Simulation summary

TaCo$_{2}$Te$_{3}$ (P2$_{1}$/m, No. 11), ultrathin sheet, 2L by rev-vdW-DF2 → work function Φ 4.69 eV
Mo$_{2}$SeTe$_{3}$ (C2/m, No. 12) by rMS-RPBEl → calculated energy band gap 0.76 eV
Cs2PbCl2I2 (I4/mmm) by PET-MAD-S 1.6 (machine-learned potential) → cell volume per atom 44.2 Å³ per atom
Hf$_{2}$Pd$_{3}$Ag (P4mm, No. 99), neutral C interstitial, supercell of 24 atoms by DFT (LDA) → average DOS within approximately ±0.4 eV of the Fermi level 0.357 states/eV per atom
Ge$_{5}$S$_{2}$Se$_{2}$Te (Cm, No. 8), (010) slab, 5.9 Å thick film by HISS+SOC (remark: doubtful: it includes the strain energy of another functional's geometry) → surface energy γ 0.27 J m⁻²
LiEuH3 (Pm-3m), Na substituting for Li, 1 in 7 by DFT-PBEsol → average DOS within approximately ±0.4 eV of the Fermi level 1.110 states/eV per atom, spin polarisation in the vicinity of the Fermi level 99.47 %, total spin moment per cell 49 Bohr magnetons, maximum local spin moment 6.766 Bohr magnetons
MgZnSe$_{2}$ (Cm, No. 8), neutral Zn vacancy defect (site 3 of 3), supercell of 24 atoms by DFT-PBEsol (remark: doubtful: it relaxed to a cell whose proportions differ from the given one's by over 8%) → calculated largest E$_{g}$ near the Fermi energy 1.597 eV, calculated electronic gap between occupied and empty levels 0.000 eV
alpha-Zn$_{3}$V$_{2}$O$_{8}$ by DFT (r2SCAN) → calculated largest E$_{g}$ near the Fermi energy 3.201 eV, calculated electronic gap between occupied and empty levels 3.201 eV; vs experiment: band gap = 2.96 eV (powder, UV-vis absorption edge with integrating sphere)
CsRbOsO4 (I-4), Ba substituting for Rb, 1 in 4 by DFT (LDA) (remark: doubtful: it includes the strain energy of another functional's geometry) → energy of substitution -1.95 eV
V$_{3}$CrAl$_{2}$C$_{2}$ (P3m1, No. 156) by DFT (r2SCAN) (remark: doubtful: it includes the strain energy of another functional's geometry) → ΔH$_{f}$ -0.47 eV atom⁻¹
Na$_{3}$AuO$_{2}$ (P4$_{2}$/mnm, No. 136), (100) slab, 14.5 Å thick film by DFT-PBEsol → calculated lowest direct band-gap energy E$_{dir}$ 1.515 eV
InAl3P2Sb2 (R3m), (11-20) surface, 6.3 Å film by DFT (r2SCAN) → E$_{vac}$ − E$_{VBM}$ 5.31 eV
SrAgCrTe$_{3}$ (P2$_{1}$/m, No. 11), (010) slab, 8.4 Å thick film by DFT-PBEsol → surface energy γ 0.59 J m⁻²
C40 TaSi$_{2}$ (P6$_{4}$22, No. 181), Na substitutional on Si, doped with 16.7% sodium by DFT (r2SCAN) → average DOS within approximately ±0.4 eV of the Fermi level 0.431 states/eV per atom
Sn5SiGe6 (P1), Ga substituting for Sn (next to 3 Ge and 1 Sn), 1 in 10 by DFT (r2SCAN) → energy of substitution -0.16 eV
CoPtPdNi (I-4m2), (100) surface, 5.6 Å film by PBEsol+SOC → average DOS within approximately ±0.2 eV of the Fermi level 1.497 states/eV per atom, maximum local spin moment 2.050 Bohr magnetons, magnitude of the largest atomic orbital magnetic moment 0.176 Bohr magnetons
CsAlSe$_{2}$ (Ama2, No. 40), (110) slab, 8.3 Å thick film by hybrid DFT (HSE06) → calculated lowest direct band-gap energy E$_{dir}$ 3.216 eV
MgZn$_{5}$S$_{5}$Se (P3m1, No. 156), Bi substitutional on Se, 1 out of 4 by DFT (LDA) (remark: doubtful: it includes the strain energy of another functional's geometry) → energy of substitution 2.98 eV
RbLiBr$_{2}$ (P4/nmm, No. 129) by DFT (r2SCAN) (remark: doubtful) → hole effective mass m$_{h}$* harmonically averaged over directions 0.852 m_e
Cs$_{2}$LiYI$_{6}$ (Fm-3m, No. 225), neutral Cs vacancy defect, pure-element reservoirs, 40-atom supercell by r²SCAN+rVV10 (remark: doubtful: it includes the strain energy of another functional's geometry) → formation enthalpy 4.95 eV
MnFe$_{4}$ (R-3m, No. 166) by DFT (r2SCAN) → net magnetic moment μ 2.86 μB/atom
wurtzite InP (P63mc), Ge substituting for P, 1 in 18 by AM05 (remark: doubtful: it includes the strain energy of another functional's geometry) → energy of substitution 1.47 eV
Ti$_{4}$GeC$_{2}$Bi (P-6m2, No. 187), neutral Ti-on-Bi antisite defect, supercell of 32 atoms by DFT-PBEsol → average DOS within approximately ±0.4 eV of the Fermi level 0.610 states/eV per atom
Sc$_{2}$W$_{2}$C$_{3}$ (C2/m, No. 12), (001) slab, 5.2 Å thick film by HSE12 → work function Φ 4.81 eV
Nb2WCrC2 (P4mm), neutral Cr vacancy, 24-atom cell, from the pure elements by DFT-PBEsol → formation enthalpy 2.69 eV
BiNiF$_{6}$ (R-3, No. 148), Pb substitutional on Bi, 1 out of 4 by DFT (r2SCAN) → maximum local spin moment 1.245 Bohr magnetons
Cr$_{2}$SbTe$_{6}$ (P-31m, No. 162) by hybrid DFT (HSE06) (remark: not the ground state) → average DOS within approximately ±0.2 eV of the Fermi level 0.377 states/eV per atom, spin polarisation in the vicinity of the Fermi level -12.78 %, maximum local spin moment 3.184 Bohr magnetons
Fe$_{2}$NiB$_{2}$ (P4/mbm, No. 127), Li substitutional on Ni, 1 out of 8 by hybrid DFT (HSE06) (remark: doubtful: it includes the strain energy of another functional's geometry) → energy of substitution 1.22 eV
Pt$_{4}$Ni$_{3}$Sn (I4/mmm, No. 139), (100) slab, 3.9 Å thick film by hybrid DFT (HSE06) (remark: doubtful: it includes the strain energy of another functional's geometry) → surface energy γ 1.71 J m⁻²
W2V2S7Se (P3m1) by DFT-PBEsol → average DOS within approximately ±0.4 eV of the Fermi level 0.272 states/eV per atom, spin polarisation in the vicinity of the Fermi level -15.20 %, maximum local spin moment 0.872 Bohr magnetons
ScInGaAl2N5 (C2221) by DFT-PBEsol (remark: doubtful: it relaxed to a cell whose proportions differ from the given one's by over 8%) → hole effective mass m$_{h}$* harmonically averaged over directions 1.975 m_e, ΔE$_{mix}$ vs. I-4m2 In$_{2}$GaAl$_{2}$N$_{5}$ and I-4m2 Sc$_{2}$GaAl$_{2}$N$_{5}$ -7.924 meV atom⁻¹
In$_{8}$N$_{4}$P$_{2}$SbAs (P1, No. 1) by DFT (r2SCAN) → average bond length from Sb to its 4 closest atoms 2.708 Å